First-principles data

* Ga₂AlAs₃ (I4̄m2, #119), (001) in-plane biaxial strain of +1%: PBEsol calculated bandgap energy 0.7 eV
* AuCuHgSiS₄ (I4̄, #82): HISS+SOC calculated bandgap energy 1.7 eV
* TaW₂Ru (Pm, #6): r²SCAN+SOC DOS within ~0.2 eV of EF 0.830 states/eV per atom, average electron speed at the Fermi level 3.917 10⁵ m/s
* ScRuNiAl (F-43m): PET-OMat-S (machine-learned potential) polycrystalline longitudinal sound velocity 6.105 km s⁻¹, polycrystalline shear wave velocity 3.301 km s⁻¹, ΘD (elastic) 450.7 K
* LiCuIn₂Te₄ (I4̄2m, #121): HSE06 calculated bandgap energy 1.2 eV
* Rh₂MnAl (P4/mmm, #123): v2-sregTM DOS within ~0.2 eV of EF 0.505 states/eV per atom, average electron speed at the Fermi level 3.078 10⁵ m/s, electron spin polarization in an energy window around EF 56.95 %, max. atomic spin moment ms 3.500 μ_B
* Ta8AlGaGe2 (P422): AM05 cell volume per atom 17 Å³/atom
* Cd₂OTe (Pnma, #62): PBE0-1/3 cell volume per atom 23 Å³/atom
* InGa₂AlAs₄ (Amm2, #38): r2SCAN ΔHf -0.5 eV/atom
* SnPb₂S₂I₂ (C2/m, #12): HSE06 energy of mixing ΔE_mix (reference states: Pb₃S₂I₂ and Sn₃S₂I₂, both in space group C2/m) 10.31 meV atom⁻¹
* Ca₃GeO₅ (P4̄3m, #215): rVV10 ΔHf -2.7 eV/atom
* InGa₂Sn (Fm3̄m, #225): LDA (remark: doubtful) DOS within ~0.2 eV of EF 0.370 states/eV per atom
* AgCuHgGeSe₄ (I4̄, #82): PBEsol bulk elastic modulus 61 GPa
* HfAuAg (I4mm, #107): r2SCAN ΔHf -0.3 eV/atom
* LaPtSi (I41md), -1.5% biaxial strain in the (001) plane: r2SCAN lattice parameter a 4.216 Å, unit-cell parameter c 14.78 Å, calculated density 9.155 g/cm³, avg. NN distance rNN 2.697 Å, minimum first-shell distance around La 3.208 Å, d_max from La to its first coordination shell 3.275 Å; vs experimental value: unstrained LaPtSi (I41md): a = 4.247, c = 14.521 Å (powder XRD)
* AgInSn₂ (P4/mmm, #123), under +6.75% shear between [100] and [001]: r2SCAN (remark: doubtful) strain energy per atom 1.504 meV atom⁻¹
* MoAs (molybdenum monoarsenide) (Cmcm, #63): AM05 cell volume per atom 16 Å³/atom
* AgGaGeSe₄ (I4̄, #82): ωB97X calculated bandgap energy 6.5 eV; vs experimental value: Ag0.5Ga0.5Ge0.5Se2 (alloy, I-42d): band gap 1.85 eV (optical absorption)
* La₂AgF₈ (C2/m, #12): HSE12 min. optical phonon freq. at Γ (imag. as negative) 51.14 cm⁻¹
* Co2NbSi2 (I4/mmm), +2.4% biaxial strain in the (100) plane: SevenNet-l3i5 (machine-learned potential) (remark: without LO-TO splitting) ω_max(Γ) 547 cm⁻¹
* Mo₃Sn (P4/mmm, #123): r2SCAN ΔHf 0.3 eV/atom
* Sr₂Pt₂GaGe (P4mm, #99): optB86b-vdW ΔHf -0.7 eV/atom
* NbTiCN (R3m, #160): TM DOS within ~0.2 eV of EF 0.345 states/eV per atom, average electron speed at the Fermi level 6.324 10⁵ m/s
* Nb2GaAl3 (R-3m): PBEsol+DMFT largest long-lived d-shell local moment in the paramagnetic state 0.133 μ_B, maximum short-time (τ = 0) d-shell moment 1.753 μ_B, quasiparticle mass enhancement 1.099
* Na2AgTlCl6 (R3): GAM (remark: doubtful) directionally averaged hole effective mass (harmonic mean) 2.730 m₀
* SrBiBS4 (C2/m): HSE06 calculated bandgap energy 2.5 eV
* Ba4Zn2Sb3P (Cm): PET-MAD-S 1.6 (machine-learned potential) (remark: without LO-TO splitting) ω_max(Γ) 251 cm⁻¹
* Hf₂NbTe₂ (I4/mmm, #139): r²SCAN+D3(BJ) cell volume per atom 24 Å³/atom
* LiCoBr₄ (I4̄, #82): PET-OMat-S (machine-learned potential) ΘD (elastic) 90.08 K
* V5Mo (P-3m1), +2.4% biaxial strain in the (0001) plane: HSE06 cell volume per atom 14 Å³/atom
* Ag₃Pt₅ (Amm2, #38), in the Ag₃Au₅ lattice: MACE-MPA-0 (machine-learned potential) min. optical phonon freq. at Γ (imag. as negative) 34.19 cm⁻¹
* SnSiGe₂ (C2/m, #12): r²SCAN+rVV10 ΔHf 0.1 eV/atom